First-principles data

Calculations on Sc3AsS2 (space group C2/m) with r2SCAN yield a formation energy of -1.96 eV per atom.

With r2SCAN, we obtain for Ba2Rh2Sn (space group Immm) a formation energy of -0.45 eV per atom.

With r2SCAN+rVV10, we obtain for Ti4ZrSr5O15 (space group #166) a formation energy of -3.54 eV per atom.

With r2SCAN+rVV10, we obtain for ZrHg3Te2Cl6 (space group #14) a formation energy of -1.26 eV per atom.

In the lab, Li2SiO3 (Cmc21) shows a formation enthalpy of -1648 kJ/mol (powder, 298.15 K, hydrofluoric acid solution calorimetry). Calculations on Li2SiO3 (space group Cmc21) with PBE0 yield a formation energy of -2.64 eV per atom.

Measurements on CdS (α (hexagonal), P63mc) find a formation enthalpy of -162 kJ/mol (298 K). Calculations on CdS (cadmium sulfide) (space group #186) with r2SCAN yield a formation energy of -0.81 eV per atom.

Calculations on CoMoSi (space group #62) with PBEsol yield a formation energy of -0.55 eV per atom.

Calculations on Ga2Pd6La3 (space group #229) with r2SCAN yield a formation energy of -0.84 eV per atom.

With r2SCAN, we obtain for Hf2Na6O7 (space group #15) a formation energy of -2.50 eV per atom.

Calculations on Co2HfPa (space group #11) with r2SCAN yield a formation energy of -0.30 eV per atom.

With HSEsol, we obtain for Ti3Sr2O8 (space group #12) a formation energy of -3.33 eV per atom.

Calculations on Sc2Se (space group #62) with r2SCAN yield a formation energy of -1.14 eV per atom.

Calculations on CeCu4Ga4Al4 (space group I4/mmm) with r2SCAN yield a formation energy of -0.30 eV per atom.

Calculations on NaAl5Ti2O12 (space group Pba2) with HSE06 yield a formation energy of -3.05 eV per atom.

Calculations on Sc2TiO5 (space group Cmcm) with r2SCAN+rVV10 yield a formation energy of -3.70 eV per atom.

Calculations on RuZr6O (space group #2) with r2SCAN yield a formation energy of -0.89 eV per atom.

With r2SCAN+rVV10, we obtain for In2CdGeN4 (space group #121) a formation energy of -0.15 eV per atom.

When Ga2O3 (C2/m) is measured, the formation enthalpy is -1079.5 kJ/mol. With r2SCAN, we obtain for β-Ga2O3 (space group C2/m) a formation energy of -2.09 eV per atom.

With r2SCAN, we obtain for Ba2Na3Si2 (space group #12) a formation energy of -0.17 eV per atom.

Calculations on SnY2Se (space group #63) with r2SCAN yield a formation energy of -1.43 eV per atom.

With r2SCAN+rVV10, we obtain for Bi3AsTe6 (space group #6) a formation energy of -0.19 eV per atom.

Calculations on tetragonal strontium magnesium tungstate with HSE06 yield a formation energy of -2.80 eV per atom.

With r2SCAN, we obtain for CaHf5O11 (space group Cmcm) a formation energy of -3.68 eV per atom.

With r2SCAN, we obtain for ZnTiF6 (zinc hexafluorotitanate) (space group #148) a formation energy of -3.29 eV per atom.